Relaxed structures from a DFT study of Li on B's site in BN (F-43m)

They can include metastable forms and reference structures, such as a clean host or a free molecule. Learned potentials proposed many of the starting structures, and made any amorphous part.

A periodic cell (B63LiN64, net moment 2 μB), relaxed in DD-RSH-CAM with forces of up to 0.10 eV/Å left:
128
Lattice="-7.2194 0 7.2194 0 7.2194 7.2194 -7.2194 7.2194 0" pbc="T T T"
Li 0.001 0.001 0.001
B -1.831 0.014 1.819
B -0.013 1.833 1.821
B -7.206 5.385 1.82
B -5.388 7.204 1.819
N -2.709 2.708 2.706
N -4.511 4.51 2.706
N -6.316 6.316 2.7
N -8.122 8.122 2.7
B -3.618 0.002 3.614
B -1.809 1.809 3.612
B -3.61 3.609 3.612
B -0.002 3.617 3.614
B -9.027 5.41 3.616
B -5.41 5.409 3.612
B -7.219 7.219 3.609
B -3.602 7.216 3.614
B -5.412 9.027 3.616
N -4.513 2.705 4.512
N -6.315 4.51 4.509
N -2.706 4.513 4.512
N -8.122 6.317 4.509
N -4.511 6.314 4.508
N -9.927 8.123 4.508
N -6.317 8.121 4.509
N -8.124 9.927 4.509
B -3.611 1.803 5.413
B -5.415 3.607 5.413
B -1.804 3.611 5.413
B -7.217 5.412 5.414
B -3.608 5.415 5.413
B -9.026 7.221 5.414
B -5.412 7.216 5.414
B -7.221 9.025 5.414
N -6.317 2.707 6.317
N -8.121 4.514 6.314
N -4.511 4.51 6.313
N -9.925 6.317 6.314
N -6.317 6.316 6.315
N -2.707 6.316 6.317
N -11.732 8.121 6.317
N -8.122 8.121 6.315
N -4.514 8.12 6.314
N -9.928 9.927 6.313
N -6.318 9.924 6.314
N -8.122 11.73 6.317
B -5.394 1.825 7.202
B -7.218 3.61 7.218
B -3.61 3.609 7.21
B -9.024 5.414 7.221
B -5.414 5.414 7.218
B -1.825 5.393 7.202
B -10.829 7.22 7.218
B -7.219 7.219 7.22
B -3.609 7.218 7.218
B -9.025 9.024 7.218
B -5.414 9.024 7.221
B -7.22 10.828 7.218
N -8.121 2.712 8.118
N -9.925 4.513 8.122
N -6.316 4.514 8.119
N -11.726 6.317 8.119
N -8.121 6.317 8.12
N -4.514 6.316 8.12
N -9.924 8.121 8.119
N -6.318 8.12 8.12
N -2.712 8.12 8.119
N -11.716 9.942 8.124
N -8.122 9.923 8.119
N -4.513 9.925 8.122
N -9.942 11.715 8.124
N -6.318 11.725 8.118
N -13.392 8.267 8.265
N -8.266 13.39 8.264
B -9.025 3.612 9.024
B -5.412 3.62 9.025
B -10.826 5.413 9.024
B -7.22 5.416 9.027
B -3.62 5.412 9.024
B -9.022 7.218 9.027
B -5.417 7.219 9.027
B -10.818 9.026 9.024
B -7.219 9.021 9.027
B -3.612 9.025 9.024
B -9.026 10.817 9.024
B -5.413 10.825 9.024
N -8.123 4.514 9.926
N -9.925 6.316 9.926
N -6.317 6.317 9.924
N -11.716 8.127 9.936
N -8.121 8.121 9.924
N -4.514 8.122 9.926
N -13.531 9.942 9.937
N -9.926 9.925 9.923
N -6.316 9.924 9.926
N -11.732 11.731 9.924
N -8.127 11.715 9.937
N -9.941 13.53 9.936
B -9.018 5.42 10.836
B -5.415 5.414 10.829
B -7.219 7.219 10.837
B -9.024 9.024 10.829
B -5.42 9.018 10.836
B -10.829 10.829 10.829
B -7.217 10.82 10.833
N -8.117 6.321 11.732
N -9.941 8.123 11.713
N -6.321 8.117 11.732
N -11.732 9.925 11.727
N -8.123 9.941 11.713
N -13.535 11.715 11.713
N -9.926 11.732 11.727
N -11.716 13.534 11.714
B -9.017 7.245 12.638
B -10.829 9.026 12.631
B -7.247 9.018 12.638
B -12.631 10.828 12.631
B -9.027 10.828 12.631
B -14.411 12.639 12.637
B -10.829 12.631 12.631
B -12.641 14.412 12.638
N -8.22 8.221 13.456
N -9.946 9.945 13.534
N -11.713 11.711 13.533
N -13.439 13.436 13.457
B -9.031 9.031 14.406
B -10.829 10.828 14.433
B -12.627 12.626 14.407

A periodic cell (B63LiN64, charge -2), relaxed in DD-RSH-CAM:
128
Lattice="-7.2194 0 7.2194 0 7.2194 7.2194 -7.2194 7.2194 0" pbc="T T T"
Li -7.22 7.219 0.004
N -2.705 2.705 2.705
N -4.514 4.513 2.704
N -6.321 6.321 2.705
N -8.118 8.117 2.706
B -3.61 3.609 3.61
B -5.422 5.421 3.604
B -7.219 7.219 3.599
B -9.016 9.016 3.604
N -4.513 2.705 4.513
N -6.318 4.512 4.511
N -2.706 4.513 4.512
N -8.123 6.316 4.512
N -4.513 6.318 4.511
N -9.926 8.12 4.511
N -6.316 8.122 4.512
N -8.12 9.925 4.511
B -5.422 3.603 5.423
B -7.221 5.412 5.413
B -3.604 5.422 5.422
B -9.026 7.217 5.413
B -5.412 7.221 5.413
B -10.835 9.016 5.423
B -7.217 9.025 5.413
B -9.016 10.835 5.422
N -6.319 2.707 6.319
N -8.122 4.512 6.315
N -4.512 4.512 6.316
N -9.926 6.316 6.315
N -6.317 6.316 6.316
N -2.707 6.319 6.32
N -11.732 8.118 6.319
N -8.122 8.121 6.317
N -4.513 8.123 6.316
N -9.926 9.926 6.316
N -6.316 9.925 6.315
N -8.118 11.731 6.32
B -7.219 3.598 7.22
B -9.026 5.412 7.218
B -5.412 5.411 7.222
B -10.841 7.219 7.22
B -7.219 7.218 7.22
B -3.598 7.218 7.22
B -9.027 9.026 7.222
B -5.413 9.026 7.218
B -10.829 10.829 7.232
B -7.22 10.84 7.221
B -12.641 9.016 7.257
B -9.016 12.641 7.256
N -8.117 2.706 8.117
N -9.926 4.512 8.12
N -6.316 4.512 8.122
N -11.732 6.321 8.117
N -8.122 6.317 8.12
N -4.513 6.315 8.122
N -9.925 8.122 8.122
N -6.317 8.12 8.121
N -2.707 8.117 8.117
N -11.713 9.945 8.123
N -8.123 9.925 8.122
N -4.512 9.926 8.119
N -9.945 11.713 8.123
N -6.321 11.732 8.117
N -13.439 8.219 8.218
N -8.219 13.438 8.218
B -9.016 3.602 9.018
B -10.835 5.421 9.017
B -7.217 5.412 9.027
B -9.026 7.221 9.028
B -5.412 7.216 9.027
B -12.641 7.256 9.017
B -14.402 9.016 9.017
B -10.831 9.028 9.03
B -7.221 9.026 9.027
B -3.603 9.016 9.017
B -12.629 10.826 9.03
B -9.029 10.83 9.03
B -5.422 10.835 9.017
B -10.827 12.628 9.03
B -7.256 12.641 9.017
B -9.016 14.401 9.017
N -8.121 4.512 9.925
N -9.926 6.317 9.925
N -6.316 6.315 9.925
N -11.712 8.123 9.945
N -8.122 8.122 9.925
N -4.512 8.12 9.925
N -13.535 9.945 9.945
N -9.928 9.926 9.927
N -6.318 9.926 9.925
N -11.731 11.73 9.927
N -8.124 11.712 9.944
N -9.945 13.534 9.944
B -9.017 5.421 10.836
B -10.829 7.231 10.83
B -7.219 7.219 10.841
B -12.629 9.028 10.828
B -9.028 9.028 10.832
B -5.421 9.016 10.836
B -14.427 10.829 10.83
B -10.829 10.828 10.83
B -7.231 10.829 10.83
B -12.629 12.629 10.832
B -9.029 12.629 10.828
B -10.829 14.426 10.83
N -8.118 6.32 11.73
N -9.944 8.124 11.713
N -6.32 8.118 11.73
N -11.73 9.927 11.73
N -8.124 9.944 11.713
N -13.534 11.713 11.712
N -9.927 11.73 11.73
N -11.713 13.533 11.713
B -9.016 7.254 12.643
B -10.827 9.028 12.631
B -7.255 9.015 12.644
B -12.629 10.83 12.63
B -9.029 10.826 12.63
B -14.403 12.642 12.643
B -10.831 12.629 12.63
B -12.642 14.402 12.643
N -8.219 8.218 13.438
N -13.44 13.439 13.438
N -9.945 9.944 13.534
N -11.713 11.713 13.533
B -9.015 9.014 14.403
B -10.829 10.829 14.427
B -12.643 12.642 14.403

A periodic cell (B63LiN64, charge -1, net moment 1 μB), relaxed in DD-RSH-CAM with forces of up to 0.26 eV/Å left:
128
Lattice="-7.2194 0 7.2194 0 7.2194 7.2194 -7.2194 7.2194 0" pbc="T T T"
B -0.018 1.819 1.823
B -1.805 3.608 1.803
B -3.611 5.413 1.803
B -5.4 7.199 1.822
N -2.707 2.706 2.706
N -4.513 4.511 2.705
N -6.321 6.314 2.71
N -8.123 8.117 2.71
B -3.609 3.61 3.611
B -5.416 5.413 3.611
B -7.221 7.217 3.61
B -3.607 7.218 3.613
B -9.025 9.022 3.611
B -5.412 9.026 3.619
B -7.219 10.831 3.613
N -4.513 2.705 4.51
N -6.318 4.511 4.511
N -2.704 4.514 4.514
N -8.125 6.313 4.511
N -4.511 6.316 4.512
N -9.927 8.12 4.511
N -6.317 8.121 4.512
N -8.122 9.926 4.513
B -5.417 3.608 5.414
B -7.22 5.412 5.414
B -3.601 5.42 5.421
B -9.026 7.218 5.414
B -5.412 7.219 5.417
B -10.83 9.021 5.414
B -7.219 9.026 5.417
B -9.018 10.837 5.422
N -6.322 2.708 6.314
N -8.124 4.51 6.313
N -4.512 4.512 6.316
N -9.927 6.314 6.313
N -6.317 6.316 6.316
N -2.702 6.32 6.32
N -11.731 8.116 6.314
N -8.122 8.12 6.316
N -4.513 8.12 6.315
N -9.926 9.926 6.316
N -6.318 9.925 6.315
N -8.117 11.735 6.32
B -5.405 1.814 7.196
B -7.221 3.606 7.219
B -3.608 3.61 7.217
B -9.026 5.412 7.219
B -5.412 5.415 7.221
B -10.832 7.217 7.219
B -7.219 7.219 7.221
B -3.6 7.218 7.22
Li -0.016 7.199 7.189
B -9.024 9.025 7.222
B -5.414 9.024 7.218
B -7.22 10.838 7.22
B -9.013 12.643 7.247
N -8.122 2.708 8.116
N -9.927 4.511 8.119
N -6.317 4.511 8.121
N -11.73 6.316 8.116
N -8.122 6.316 8.12
N -4.513 6.314 8.12
N -9.927 8.121 8.121
N -6.317 8.12 8.12
N -2.708 8.116 8.117
N -11.724 9.933 8.129
N -8.124 9.925 8.12
N -4.514 9.924 8.12
N -9.946 11.711 8.125
N -6.321 11.729 8.117
N -8.209 13.448 8.23
N -13.395 8.263 8.268
B -5.413 3.617 9.028
B -7.219 5.415 9.027
B -9.023 7.22 9.027
B -5.414 7.216 9.025
B -10.821 9.024 9.028
B -7.222 9.024 9.025
B -3.607 9.017 9.018
B -9.027 10.828 9.028
B -5.421 10.831 9.018
B -10.83 12.63 9.028
B -7.254 12.628 9.023
B -9.028 14.404 9.023
N -8.122 4.512 9.925
N -9.926 6.316 9.925
N -6.317 6.314 9.924
N -11.722 8.126 9.936
N -8.123 8.121 9.924
N -4.514 8.12 9.923
N -13.532 9.936 9.936
N -9.929 9.925 9.924
N -6.318 9.924 9.923
N -11.732 11.728 9.924
N -8.124 11.71 9.944
N -9.947 13.533 9.944
B -9.017 5.421 10.837
B -7.22 7.218 10.837
B -9.028 9.026 10.829
B -5.421 9.016 10.831
B -10.83 10.827 10.829
B -7.229 10.825 10.827
B -12.632 12.629 10.829
B -9.031 12.626 10.827
B -10.832 14.428 10.827
N -8.117 6.321 11.731
N -9.946 8.123 11.71
N -6.321 8.117 11.726
N -11.732 9.925 11.728
N -8.125 9.944 11.709
N -13.534 11.711 11.71
N -9.928 11.729 11.728
N -11.713 13.532 11.709
B -9.015 7.251 12.641
B -10.829 9.025 12.631
B -7.257 9.019 12.628
B -12.632 10.828 12.631
B -9.031 10.825 12.628
B -14.405 12.641 12.64
B -10.832 12.626 12.628
B -12.638 14.4 12.628
N -8.213 8.228 13.442
N -13.43 13.443 13.44
N -9.947 9.944 13.532
N -11.714 11.71 13.532
B -9.027 9.018 14.402
B -10.832 10.826 14.429
B -12.639 12.63 14.401
